First-principles data

1. MgZn2Se3 (space group P3m1): HLE16 computed band gap E_g 2.84 eV
2. PdTe₂ (palladium ditelluride) (space group P-3m1), uniaxially strained by -1% along [11-20]: HSE06 computed band gap E_g 0.00 eV; vs experiment: unstrained PdTe2 (P-3m1): band gap = 0 eV (a metal, no gap)
3. Cs₅NaH₄F₂ (space group Cmmm): LDA computed band gap E_g 2.26 eV
4. BaRh₂Sn (space group R-3m): r²SCAN+SOC computed band gap E_g 0.00 eV
5. ZrTiSe4 (space group P2/m): HSE06+D3(BJ) (remark: doubtful: the gap is so narrow that the bands may be crossed or inverted) computed band gap E_g 0.07 eV
6. VFeCoZn (space group F-43m): GGA-PBEsol computed band gap E_g 0.00 eV
7. ZrAuCu (space group I4mm): GGA-PBEsol computed band gap E_g 0.00 eV
8. TaNi₆Si₄ (space group P-6m2): r²SCAN+rVV10 computed band gap E_g 0.00 eV
9. La₄CuIn₃ (space group Pmm2), uniaxially strained by -1% along [010]: r²SCAN+D3(BJ) computed band gap E_g 0.00 eV
10. PtS₂Cl₆ (space group P-1): DD-PBE0 computed band gap E_g 3.68 eV
11. Al₂PSb (space group C2/m): HSE06 computed band gap E_g 0.00 eV
12. VB₂ (vanadium diboride) (space group R-3m): LDA+SOC computed band gap E_g 0.00 eV; vs experiment: VB2 (phase not stated): band gap = 0 eV (metallic, no gap)
13. NbN (space group I41md): HSE06 computed band gap E_g 0.84 eV; vs experiment: NbN (δ, cubic, Fm-3m): band gap = 0 eV (a metal, no gap)
14. In₃Ga₂P₄As (space group Imm2), (001) in-plane biaxial strain of -1%: DD-r²SCANH computed band gap E_g 1.48 eV
15. Ac₂YTl₃Te₆ (space group C2/m), (010) in-plane biaxial strain of +1%: RS-DDH computed band gap E_g 1.72 eV
16. InGaPSb (space group Pmn2₁), same cell size and shape as InGaAsSb: SCAN+rVV10 computed band gap E_g 0.00 eV
17. MoNiRu (space group P-6m2): HSE06 computed band gap E_g 0.00 eV
18. InAl₂P₂As (space group Imm2): HSE06 computed band gap E_g 1.92 eV
19. Sn₂AsI (space group R-3m): HSE06 computed band gap E_g 0.00 eV
20. 3R-niobium disulfide, (0001) in-plane biaxial strain of -1%: rVV10 computed band gap E_g 0.00 eV; vs experiment: unstrained NbS2 (phase not stated): band gap = 0 eV (a metal, no gap)
21. Pt₃TeS₂Se₃ (space group Cm), uniaxial [010] strain of -3%, laterally clamped: vdW-DF-cx computed band gap E_g 0.00 eV
22. Na₂GeBr₂Cl₂ (space group Cmmm), uniaxially strained by +1% along [010]: HLE16 computed band gap E_g 3.67 eV
23. Na₃SbSe₄ (sodium selenoantimonate) (space group I-42m): HSE06 computed band gap E_g 2.49 eV
24. Y₄InAl₂N₇ (space group R3m), same cell size and shape as Sc₄InAl₂N₇: HSE06 computed band gap E_g 1.45 eV